{"compound": "geikielite (magnesium metatitanate)", "space_group": "R3̄, #148", "method": "r2SCANh", "calculated E_gap [eV]": 4.99, "observed": "band gap 3.7 eV (298 K)"}
{"compound": "Ti₂MoNbRu₄", "space_group": "Pmmm, #47", "system": "-3.6% isotropic strain within the (100) plane", "method": "r²SCAN", "calculated E_gap [eV]": 0.00}
{"compound": "Ge₃Si₅", "space_group": "Cm, #8", "system": "at 4 GPa", "method": "HSE06@PBE", "calculated E_gap [eV]": 0.82}
{"compound": "tetragonal strontium magnesium molybdate", "system": "+2.4% [100] uniaxial strain", "method": "GGA-PBEsol", "calculated E_gap [eV]": 2.22, "observed": "unstrained Sr2MgMoO6 (I4/m): band gap 2.7 eV (powder, diffuse reflectance)"}